Calculated properties

We ran DFT (r2SCAN) on ordered Hg<sub>0.8</sub>Cd<sub>0.2</sub>Se<sub>0.4</sub>Te<sub>0.6</sub> (space group R3m, No. 160) and found that its calculated density is 7.321 g/cm^3, its ⟨d<sub>NN</sub>⟩ is 2.758 Å, its lattice parameter a is 4.540 Å, its unit-cell edge length c is 55.48 Å and its mean Cd-site bond distance (CN = 4) is 2.755 Å.

When ordered Zn<sub>0.25</sub>Hg<sub>0.75</sub>S<sub>0.25</sub>Te<sub>0.75</sub> (space group Pmm2, No. 25) is calculated with hybrid DFT (HSE06) (remark: doubtful: it includes the strain energy of another functional's geometry), the formation energy per atom is -0.33 eV atom⁻¹.

We ran SevenNet-l3i5 (machine-learned potential) on PdInSb<sub>4</sub> (space group P4/mmm, No. 123) (remark: doubtful: it relaxed to a cell whose proportions differ from the given one's by over 8%) and found that its formation energy per atom is -0.06 eV atom⁻¹.

When Cs<sub>2</sub>ZnCl<sub>3</sub>F<sub>2</sub> (space group Amm2, No. 38) ([010] axis strained uniaxially by -0.5%) is calculated with DFT (r2SCAN), the lattice parameter a is 4.303 Å, the length of lattice vector b is 9.390 Å, the unit-cell edge length c is 10.76 Å, the calculated density is 3.632 g/cm^3, the ⟨d<sub>NN</sub>⟩ is 2.396 Å and the shortest Zn–neighbor distance in the first coordination shell is 1.933 Å.

We ran DFT (PBEsol) on CsAsH4 (space group C2) and found that its calculated density is 3.097 g/cm^3, its ⟨d<sub>NN</sub>⟩ is 1.866 Å, its lattice parameter a is 7.979 Å, its length of lattice vector b is 4.954 Å, its unit-cell edge length c is 6.270 Å and its cell angle beta (conventional cell) is 113.6 deg.

We ran rev-vdW-DF2 on Ti<sub>2</sub>SnSSe<sub>5</sub> (space group P3m1, No. 156) and found that its formation energy per atom is -0.89 eV atom⁻¹.

We ran DFT (PBEsol) on Hf4BC3 (space group Pm-3m) (+0.8% uniaxial strain along [111]) and found that its DOS near E<sub>F</sub> (about ±0.2 eV) is 0.264 states/eV per atom, its energy relative to the unstrained structure is 0.868 meV atom⁻¹ and its uniaxial tensile stress (negative in compression) is 2.859 GPa.

We ran DFT (r2SCAN) on SrCaSnO<sub>4</sub> (space group Cmcm, No. 63) and found that its formation energy per atom is -2.63 eV atom⁻¹.

When InSbO<sub>2</sub> (space group R-3m, No. 166) is calculated with DFT (PBEsol), the θ<sub>D</sub> from elastic constants is 335.1 K.

When Hf2TiNi4Ge4 (space group Immm) is calculated with MACE-MPA-0 (machine-learned potential), the min. optical phonon freq. at Γ (imag. as negative) is 72.53 cm⁻¹.

When Ca<sub>2</sub>CrSbO<sub>6</sub> (space group C2/m, No. 12) is calculated with hybrid DFT (HSE06), the maximum site-projected spin moment is 2.837 Bohr magnetons. As measured, Ca2CrSbO6 (P21/c) has an ordered moment of 2.6 μB (for Cr, low-temperature neutron powder diffraction).

When USb<sub>2</sub> (space group P4/nmm, No. 129) (+1.5% strain along [100], no Poisson relaxation) is calculated with WC, the calculated bandgap energy is 0.00 eV. Experiment gives unstrained USb2 (P4/nmm) a band gap of 0 eV (a metal, no gap).

We ran TPSSh on Al<sub>7</sub>P<sub>4</sub>Sb<sub>3</sub> (space group R3, No. 146) ((11-20) in-plane biaxial strain of -3%, no out-of-plane cell relaxation) and found that its calculated direct gap E<sub>g</sub>,dir is 1.953 eV.

When VMo<sub>2</sub>TaTe<sub>8</sub> (space group P3m1, No. 156) is calculated with DFT (r2SCAN) (remark: doubtful: the average over energy may be far from the value at the Fermi level itself, and can even change the other way), the DOS near E<sub>F</sub> (about ±0.4 eV) is 0.278 states/eV per atom.

We ran SCAN on MgSnS3 (space group C2/c) and found that its conduction-band effective mass is 0.26 m0.

We ran hybrid DFT (HSE06) on Na<sub>2</sub>AlH<sub>5</sub> (space group P4/mmm, No. 123) (+1.2% biaxial strain parallel to (110)) and found that its calculated bandgap energy is 2.88 eV.

We ran DFT (r2SCAN) on Nb<sub>2</sub>PtCo<sub>3</sub> (space group R-3m, No. 166) (+2% strain along [1-100], no Poisson relaxation) and found that its ⟨d<sub>NN</sub>⟩ is 2.541 Å, its shortest Nb–neighbor distance in the first coordination shell is 2.790 Å and its longest Nb–X distance (X = first-shell neighbor) is 3.072 Å.

We ran DFT (r2SCAN) on Re<sub>3</sub>FePdNi<sub>3</sub> (space group P4mm, No. 99) (remark: doubtful: it includes the strain energy of another functional's geometry) and found that its formation energy per atom is 0.08 eV atom⁻¹.

When Cd2Ga2Sn3 (space group P-1) is calculated with DFT (r2SCAN) (remark: without LO-TO splitting), the maximum zone-center phonon frequency (no LO-TO splitting) is 134 cm⁻¹.

We ran v2-sregTM on Zr<sub>8</sub>V (space group I4/mmm, No. 139) and found that its DOS near E<sub>F</sub> (about ±0.2 eV) is 1.617 states/eV per atom.

When SrH<sub>4</sub>O<sub>2</sub>Br<sub>2</sub> (space group C2/m, No. 12) is calculated with DFT (PBEsol) (remark: doubtful), the lattice parameter a is 9.680 Å.

When Hf<sub>4</sub>TaN<sub>4</sub> (space group I4/m, No. 87) is calculated with rVV10, the calculated bandgap energy is 0.00 eV.

We ran DFT (r2SCAN) on Sn<sub>4</sub>Ge<sub>5</sub>Si<sub>5</sub> (space group R3m, No. 160) ((0001) in-plane biaxial strain of +2%, no out-of-plane cell relaxation) and found that its ⟨d<sub>NN</sub>⟩ is 2.522 Å, its shortest Ge–neighbor distance in the first coordination shell is 2.415 Å and its longest Ge–X distance (X = first-shell neighbor) is 2.667 Å.

When CsVCl<sub>3</sub> (space group P6<sub>3</sub>/mmc, No. 194) (+1% biaxial strain parallel to (0001)) is calculated with DFT (r2SCAN) (remark: doubtful: the run may have ended in a false, metastable or unconverged electronic or spin state), the maximum site-projected spin moment is 2.003 Bohr magnetons, the energy relative to the unstrained structure is 0.375 meV atom⁻¹ and the mean biaxial stress (tension positive) is 0.369 GPa. In the lab, unstrained CsVCl3 (CsNiCl3 type, P63/mmc) shows an ordered moment of 1.9 μB (single crystal, for V, extrapolated to 0 K).

We ran MN12-SX on Z-phase NbCrN and found that its DOS near E<sub>F</sub> (about ±0.2 eV) is 0.280 states/eV per atom.

When Sn<sub>3</sub>Mg<sub>2</sub>Se<sub>2</sub>Te<sub>3</sub> (space group Immm, No. 71) (+1.5% biaxial strain parallel to (001)) is calculated with OFR2, the calculated bandgap energy is 0.50 eV.

We ran hybrid DFT (HSE06) on FeSi (space group Pm-3m) (-1.5% uniaxial strain along [001]) and found that its DOS near E<sub>F</sub> (about ±0.2 eV) is 0.049 states/eV per atom, its energy relative to the unstrained structure is 3.827 meV atom⁻¹ and its uniaxial tensile stress (negative in compression) is -8.313 GPa.

When Mn<sub>2</sub>Pd<sub>3</sub>Ge (space group P-3m1, No. 164) (under an applied pressure of 6 GPa) is calculated with DFT (PBEsol), the magnetic moment per atom is 1.40 μ_B/atom.

When Ca<sub>4</sub>Hf<sub>3</sub>O<sub>10</sub> (space group I4/mmm, No. 139) is calculated with SevenNet-0 (machine-learned potential), the min. optical phonon freq. at Γ (imag. as negative) is -140.3 cm⁻¹.

When ordered ZnS<sub>0.25</sub>Se<sub>0.75</sub> (space group Pmm2, No. 25) is calculated with hybrid DFT (HSE06), the calculated direct gap E<sub>g</sub>,dir is 2.476 eV and the orientationally averaged effective hole mass (harmonic average) is 0.357 m0.

We ran SevenNet-0 (machine-learned potential) on Ti<sub>2</sub>CoNiSi<sub>2</sub> (space group R3m, No. 160) (remark: doubtful: it relaxed to a cell whose proportions differ from the given one's by over 8%) and found that its c<sub>11</sub> is 196.0 GPa, its c<sub>12</sub> is 95.78 GPa, its c<sub>13</sub> is 140.6 GPa, its c<sub>33</sub> is 198.0 GPa and its c<sub>44</sub> is -72.31 GPa.

We ran PBEsol+DMFT on MnFe<sub>2</sub>SiGe (space group Pmma, No. 51) and found that its largest lasting magnetic moment of any d shell in the paramagnetic regime is 2.939 Bohr magnetons and its largest instantaneous d-shell magnetic moment is 3.235 Bohr magnetons.